Calculations on the (10-1) surface of Sb2AsS2 (C2/m) (ending in S over Sb and As, from the bulk band edges) with DFT-HSE06 yield an IP of 5.13 eV.
Calculations on a missing Cd atom in AgCuCdGeSe<sub>4</sub> (I-4) with r2SCAN+rVV10 with HSE06 band edges (remark: further charges may be stable) yield an acceptor ionization energy (0/-1) of 0.05 eV, an acceptor level (0/-1) below E<sub>c</sub> of 0.76 eV, a double acceptor level (-1/-2) above E<sub>v</sub> of 0.20 eV and a double acceptor level (-1/-2) below E<sub>c</sub> of 0.61 eV.
Calculations on a N substitutional on Se in SiSeS (C2/m) with r2SCAN+rVV10 with HSE06 band edges (remark: further charges may be stable) yield a number of unpaired electrons per defect of charge 0 of 1 and a number of unpaired electrons per defect of charge -1 of 0.00.
With DFT-r2SCAN, we obtain for the (001) surface of La3Cr2N6 (I4/mmm) (ending in N over La) a work function of 2.20 eV.
With DFT-r2SCAN, we obtain for ZnPtF<sub>6</sub> (R-3) a volume of 12.3 Å^3/atom. As measured, ZnPtF6 (R-3) has a volume of 12.37 Å³/atom (diffraction).
With DFT-r2SCAN, we obtain for a neutral Ru vacancy in Ca4Ru2O9 (P21/c) (site 4e at 0.17 0.5 0.17, Ru-rich) an unrelaxed formation energy E<sub>f</sub> of 11.46 eV and a total magnetic moment change ΔM of 2 μB.
With DFT-r2SCAN, we obtain for the LaMnNiGe<sub>2</sub> (1 0 3) surface (I-4m2) (top layer Mn, then Ge) a work function of 3.56 eV.
Calculations on Te on Sb's site next to Te on Sb's site in zinc-blende GaSb (F-43m) with DFT-HSE06 yield a binding energy E<sub>b</sub> (Te<sub>Sb</sub><sup>+1</sup> + Te<sub>Sb</sub><sup>+1</sup> → (Te<sub>Sb</sub>–Te<sub>Sb</sub>)<sup>+2</sup>, positive = bound) of -0.22 eV.
Calculations on a Mg substitutional on Li in Cs<sub>2</sub>LiScCl<sub>6</sub> (R-3m) with r2SCAN+rVV10 with HSE06 band edges (remark: further charges may be stable) yield a number of unpaired electrons per defect of charge +1 of 0.00 and a number of unpaired electrons per defect of charge 0 of 1.
Calculations on the CaMgNi<sub>4</sub> (1 1 1) surface (F-43m) (top layer Ca, then 3 Ni and, on the other side, top layer Ni, then Mg) with DFT-r2SCAN yield an average surface energy of 1.52 J/m2 and an isotropic part of the mean tensile surface stress of 2.6 N/m.
Calculations on the TmAgSi (10-10) surface (P-62m) (top layer a half-occupied layer of Ag, then TmAgSi) with DFT-r2SCAN yield a work function of 3.85 eV.
With DFT-HSE06, we obtain for the Tl<sub>2</sub>Pb(SeO<sub>4</sub>)<sub>2</sub> (11-20) surface (R-3m) (top layer 2 O, then Tl<sub>2</sub>PbSe<sub>2</sub>O<sub>4</sub>, from the bulk band edges) an IP of 7.69 eV.